Calculated properties

In experiments on V3B4 (Immm), the formation enthalpy is -0.72047 eV/atom (298 K). Within r²SCAN, tetragonal V3B4 (P-4m2) is found to have a formation energy of -0.88 eV/atom.

Experimentally, LaNiPO (P4/nmm) has a volume of 16.58 Å³/atom (296 K, diffraction). tetragonal LaNiPO (P4/nmm) was studied in r²SCAN, where its volume equals 16.6 Å³/atom.

GeTe3I2 (R-3m) was studied in rev-vdW-DF2, where its density equals 5.55 g/cm³ and its energy above competing phases equals 53 meV/atom.

Within HSE06 with spin-orbit coupling, cubic Tl3NbSe4 (I-43m) is found to have a calculated band gap of 2.25 eV.

Within r2SCAN, from the optical spectrum, Y2CuAl (Fm-3m) is found to have a plasma energy of the free electrons of 3.07 eV.

Within Boltzmann equation in PET-OMat, on a structure that the potential relaxed and DFT didn't, tetragonal Pr3HoO4Te2 (P4mm) (temperature: 300) is found to have a share of the lattice thermal conductivity that is tunnelling between modes at 300 K by the Boltzmann equation in a learned potential of 3 %, a share of the heat-carrying phonons' scattering that is by four-phonon collisions at 300 K by the Boltzmann equation in a learned potential of 9 % and a free path beyond which half of the heat is carried at 300 K by the Boltzmann equation in a learned potential of 14.4 nm.

Measurements on LaPtSn (Pnma) find a volume of 23.63 Å³/atom (diffraction). Within r²SCAN, hexagonal LaPtSn (P-62m) is found to have a volume of 23.9 Å³/atom.

Within PBE, from the optical spectrum, CsCl-type CaPd (Pm-3m) (wavelength: 250, thickness: 10) is found to have a plasma energy of the free electrons of 4.68 eV.

Experimentally, KNbO3 (R3m) has a highest zone-centre phonon of 600 cm⁻¹ (A1(TO) frequency). Within r²SCAN, rhombohedral KNbO3 (window: 500 700) is found to have a strongest Raman line between 500 and 700 cm⁻¹ of 591 cm⁻¹, a scattering efficiency of the strongest Raman line between 500 and 700 cm⁻¹ of 1397.5 10⁻⁹ per cm and steradian, a scattering efficiency of all the Raman lines between 500 and 700 cm⁻¹, longitudinal ones aside of 2316.2 10⁻⁹ per cm and steradian, a share of the strongest Raman line between 500 and 700 cm⁻¹ in the spectrum's area of 15 % and a highest vibration at Γ, without the longitudinal shift of 591 cm⁻¹.

Within r2SCAN with independent particles and HSE06's gap, at long wavelengths, trigonal Rb2OTe (P321) is found to have a long-wave birefringence by independent particles of 0.045 and a long-wave refractive index by independent particles of 1.94.

Within PBEsol, tetragonal LaRhP (I4_1md) is found to have a phonon-limited resistivity at 300 K along the best direction of 75.05 μΩ cm, a ratio of the highest to the lowest resistivity by direction of 1.34 and a resistivity at 300 K of a square wire 8 nm wide of 88.4 μΩ cm.

NaLuCdTe3 (Cmcm) was studied in r2SCAN+rVV10, where its density equals 6.25 g/cm³, its energy above competing phases equals 84 meV/atom and its cohesive energy equals 3.51 eV/atom.